Calculated properties

With DFT (PBEsol), we obtain for a thin (100)-oriented layer of SnGeO$_{4}$ (thickness ≈ 10 Å, indexed as {110} in the underlying tetragonal cell, S substituted for the outermost O) a workfunction of 5.81 eV.
With rSCAN, we obtain for a (11$\bar{2}$0) slab of NbAl (P$\bar{6}$m2) (film thickness 10.3 Å) a workfunction of 3.89 eV.
With DFT (PBEsol), we obtain for a thin (100)-oriented layer of Pt$_{2}$GeSi (thickness ≈ 7 Å, indexed as {110} in the underlying tetragonal cell, Sn substituted for the outermost Ge) a workfunction of 4.41 eV.
Measurements on Ru (hcp, P63/mmc) find a work function of 4.8 eV (polycrystal). With DFT (PBEsol), we obtain for a (110) slab of ruthenium (Fm$\bar{3}$m) (film thickness 6.7 Å) a workfunction of 4.48 eV.
In the lab, CoSi2 (Fm-3m) shows a work function of 4.4 eV (approximate mid-value of reported values). Calculations on a (111) slab of fluorite-type cobalt disilicide (film thickness 6.2 Å) with DFT (PBEsol) yield a workfunction of 5.15 eV.
Experimentally, NbN (phase not stated) has a work function of 3.92 eV. With PW91, we obtain for a (11$\bar{2}$0) slab of WC-type niobium nitride (P$\bar{6}$m2) (film thickness 10.2 Å) a workfunction of 3.66 eV.
Calculations on a sheet of ZrBr (R-3m) (2 layers) with rev-vdW-DF2 (remark: doubtful) yield a workfunction of 3.72 eV.
With DFT-LDA, we obtain for a (110) slab of BeFeCoSi (F$\bar{4}$3m) (film thickness 9.4 Å) (remark: doubtful) a workfunction of 5.20 eV.
With DFT (PBE), we obtain for a (001) film of AuSn4 (about 10 Å thick) a workfunction of 4.30 eV.
Experimentally, C (graphene, P63/mmc) has a work function of 4.6 eV (monolayer). With HSE03, we obtain for a sheet of C (R-3m) (3 layers) (remark: doubtful) a workfunction of 4.33 eV.
With DFT (PBEsol), we obtain for a (100) slab of niobium arsenide (I4$_{1}$md) (film thickness 3.4 Å) a workfunction of 4.91 eV.
Calculations on a (11$\bar{2}$0) slab of NbVN$_{2}$ (P3m1) (film thickness 9.2 Å) with DFT (PBE) yield a workfunction of 3.63 eV.
Calculations on the (11-20) surface of PtCuAl3 (P3m1) (8.5 Å film) with DFT-LDA yield a workfunction of 4.67 eV.
With DFT (PBE), we obtain for a (110) slab of LaAu (Pm$\bar{3}$m) (film thickness 5.3 Å) a workfunction of 2.02 eV.
With r2SCAN meta-GGA, we obtain for a (100) slab of TaNbN (P4/nmm) (film thickness 7.9 Å) a workfunction of 3.59 eV.
Calculations on a (001) slab of HfZrN$_{2}$ (I4$_{1}$/amd) (film thickness 9.1 Å) with r2SCAN meta-GGA yield a workfunction of 1.97 eV.
Calculations on V$_\text{Sb}^{×}$ (site 1 of 4) in a sheet of Bi$_{2}$Sb$_{4}$Te$_{9}$ (30-atom simulation cell) with PBE+D3(BJ) yield a workfunction of 5.16 eV.
Calculations on a (110) slab of Na$_{2}$CdPb (F$\bar{4}$3m) (film thickness 8.0 Å) with r2SCAN meta-GGA yield a workfunction of 3.01 eV.
Calculations on the (001) surface of rock-salt YBi (Fm-3m) (18.7 Å film) with DFT (PBE) yield a workfunction of 4.04 eV.
Calculations on V$_\text{Bi}^{×}$ (next to 4 Se and 2 Te) in a sheet of BiSbSeTe$_{2}$ (20-atom simulation cell) with DFT (PBEsol) (remark: doubtful) yield a workfunction of 5.32 eV.
Calculations on a (110) slab of TiWRh$_{2}$ (P4/mmm) (film thickness 9.8 Å) with r2SCAN meta-GGA yield a workfunction of 4.33 eV.
With DFT (PBE), we obtain for a (10$\bar{1}$0) slab of 211 MAX phase vanadium aluminum carbide (film thickness 7.6 Å) a workfunction of 4.02 eV.
Calculations on a (010) slab of Zr$_{3}$TiN$_{2}$ (Amm2) (film thickness 3.8 Å) with DFT (PBEsol) yield a workfunction of 3.56 eV.
With vdW-DF-C09, we obtain for a (100) slab of MgMnGe (P4/nmm) (film thickness 5.8 Å) a workfunction of 3.93 eV.
Calculations on a (10$\bar{1}$1) slab of Co$_{2}$Ni$_{2}$Cu (R$\bar{3}$m) (film thickness 8.5 Å) with r²SCAN+rVV10 yield a workfunction of 4.58 eV.
Calculations on the (110) surface of PbGe (F-43m) (9.1 Å film) with DFT-LDA yield a workfunction of 4.46 eV.
Calculations on a (010) slab of nisbite (nickel diantimonide) (film thickness 9.4 Å) with DFT (PBEsol) yield a workfunction of 4.59 eV.
With DFT (PBEsol), we obtain for a (100) slab of PtPdGeSi (Pmn2$_{1}$) (film thickness 3.6 Å) a workfunction of 4.82 eV.
Calculations on the (100) surface of Li2Mg (Cmcm) (7.3 Å film) with PBE+D3(BJ) yield a workfunction of 3.58 eV.
In the lab, TaN (phase not stated) shows a work function of 4.3 eV (film, approximate, gate metal). With DFT (PBE), we obtain for a (10$\bar{1}$0) slab of tantalum nitride (P$\bar{6}$2m) (film thickness 7.5 Å) a workfunction of 4.32 eV.
Experimentally, the (0001) surface of Ti (P63/mmc) has a work function of 4.45 eV ((0001) face). With DFT (PBEsol), we obtain for a (0001) slab of hexagonal close-packed titanium (film thickness 6.9 Å) a workfunction of 4.55 eV.
Calculations on a (101) film of LaFe2P2 (about 7 Å thick (on the ordered crystal's own axes)) with DFT (PBEsol) (remark: doubtful) yield a workfunction of 4.61 eV.